Computed values

- shandite-type Sn2Co3S2: PBEsol total magnetic moment per atom 0.13 μB/atom [measured: saturation moment per atom 0.1412 μB (single crystal, 50 K, saturation magnetisation from M-H loop)]
- MnPd (P4/mmm), +1% biaxial strain in the (001) plane: EV93 (remark: not the ground state) total magnetic moment per atom 2.22 μB/atom
- Mn2N (P-31m, #162): LDA+SOC total magnetic moment per atom 1.22 μB/atom
- Al2Cu2CoRu (Fmm2, #42): r2SCAN total magnetic moment per atom 0.47 μB/atom
- Ni4PtPd2Mn (P4/mmm, #123): r2SCAN total magnetic moment per atom 1.03 μB/atom
- MnTaSe5 (P2_1/m, #11), +0.75% [010] uniaxial strain: EV93 (remark: not the ground state) total magnetic moment per atom 0.54 μB/atom
- GaNiO3 (P6_3/mmc, #194), in the MnGaO3 lattice: SCAN+rVV10 total magnetic moment per atom 0.20 μB/atom
- MnY2S4 (Fd-3m, #227), +3% strain along [001], no Poisson relaxation: rSCAN total magnetic moment per atom 0.71 μB/atom
- V3TaTi2C4 (P-3m1, #164): mBEEF total magnetic moment per atom 0.26 μB/atom
- perovskite NiKF3, biaxial ε∥ = +1.5%, (001) plane: PBEsol total magnetic moment per atom 0.00 μB/atom
- FeLiI4 (P2/m, #10), spins antiparallel between neighbouring (100) planes: rev-vdW-DF2 (remark: doubtful: a label or description may not fit the structure that was computed) total magnetic moment per atom 0.00 μB/atom
- FeCuS2 (I-4, #82), +3% [001] uniaxial strain: r2SCAN total magnetic moment per atom 0.00 μB/atom
- Ti2SiCrC4 (P3m1, #156): r2SCAN total magnetic moment per atom 0.25 μB/atom
- CuNpSbO (P4/nmm, #129), strained +5.4% in shear between [110] and [001]: r2SCAN total magnetic moment per atom 0.83 μB/atom
- Li2MnSiSe4 (I-42m), +1.5% biaxial strain in the (001) plane: r2SCANh total magnetic moment per atom 0.62 μB/atom
- UAsS (I4/mmm, #139): PBEsol+SOC (remark: doubtful) total magnetic moment per atom 0.49 μB/atom [measured: UAsS (P4/nmm): saturation moment per atom 0.39 μB (4.2 K, spontaneous moment from easy-axis magnetisation)]